B2 ScAu: theory against experiment

### Band gap
| source | value | notes |
|---|---|---|
| lab | 0 eV | CsCl type, a metal, no gap |
| LDA+SOC | 0.00 eV | calculated |
| LDA | 0.00 eV | calculated |
| WC | 0.00 eV | calculated |
| r2SCAN+rVV10 | 0.00 eV | calculated |
| rSCAN | 0.00 eV | calculated |
| PBEsol | 0.00 eV | calculated |
| HSE06 | 0.00 eV | calculated |
| OFR2 | 0.00 eV | calculated |
| r²SCAN | 0.00 eV | calculated |
| optB88-vdW | 0.00 eV | calculated |
| r2SCAN+SOC | 0.00 eV | calculated |
| HSEsol | 0.00 eV | calculated |
| PBE | 0.00 eV | calculated |
| SCAN | 0.00 eV | calculated |

### Lattice constant a
| source | value | notes |
|---|---|---|
| lab | 3.369 Å | experimental lattice constant quoted from earlier work |
| lab | 3.37 Å | CsCl type, 298 K |
| HSE06 | 3.391 Å | calculated |
| PBE | 3.405 Å | calculated |
| revTPSS | 3.367 Å | calculated |
| r²SCAN | 3.384 Å | calculated |
| rVV10 | 3.421 Å | calculated |
| BEEF-vdW | 3.425 Å | calculated |
| revPBE+D3 | 3.339 Å | calculated |
| LDA | 3.32 Å | calculated |
| PBEsol | 3.356 Å | calculated |
| MS2 | 3.37 Å | calculated |
| PBE0 | 3.392 Å | calculated |
| r2SCAN+rVV10 | 3.37 Å | calculated |
| HSE06+D3 | 3.332 Å | calculated |
| AM05 | 3.356 Å | calculated |

### Formation energy
| source | value | notes |
|---|---|---|
| lab | -152 kJ/mol, or -0.789 eV/atom | formation enthalpy |
| optB86b-vdW | -0.846 eV/atom | calculated |
| PBE | -0.816 eV/atom | calculated |
| LDA | -0.857 eV/atom | calculated |
| AM05 | -0.796 eV/atom | calculated |
| vdW-DF2 | -0.839 eV/atom | calculated |
| rev-vdW-DF2 | -0.847 eV/atom | calculated |
| HSE06, corrected for spin-orbit coupling | -0.857 eV/atom | calculated |
| BEEF-vdW, with its ensemble's spread | -0.755 eV/atom | calculated |
| HSE06 | -0.825 eV/atom | calculated |
| r²SCAN | -0.856 eV/atom | calculated |
| MACE-MPA-0 (a learned potential that was trained on PBE), at its own relaxed structure and not DFT's | -0.804 eV/atom | calculated |
| MS2 | -0.826 eV/atom | calculated |
| PET-OMATPES (a learned potential that was trained on r2SCAN), at its own relaxed structure and not DFT's | -0.862 eV/atom | calculated |
| PBE0 | -0.808 eV/atom | calculated |

### Volume
| source | value | notes |
|---|---|---|
| lab | 19.14 Å³/atom | diffraction |
| B3LYP | 20.19 Å³/atom | calculated |
| MACE-MPA-0 (a learned potential that was trained on PBE), at its own relaxed structure and not DFT's | 19.81 Å³/atom | calculated |
| LDA | 18.27 Å³/atom | calculated |
| PBE | 19.75 Å³/atom | calculated |
| HSE06 | 19.49 Å³/atom | calculated |
| r2SCAN+rVV10 | 19.13 Å³/atom | calculated |
| SCAN | 18.9 Å³/atom | calculated |
| revPBE | 20.17 Å³/atom | calculated |
| PBE0 | 19.52 Å³/atom | calculated |
| PBEsol | 18.89 Å³/atom | calculated |
| r²SCAN | 19.38 Å³/atom | calculated |
| PET-OMATPES (a learned potential that was trained on r2SCAN), at its own relaxed structure and not DFT's | 19.48 Å³/atom | calculated |
| HSE06+D3 | 18.5 Å³/atom | calculated |
| rev-vdW-DF2 | 19.26 Å³/atom | calculated |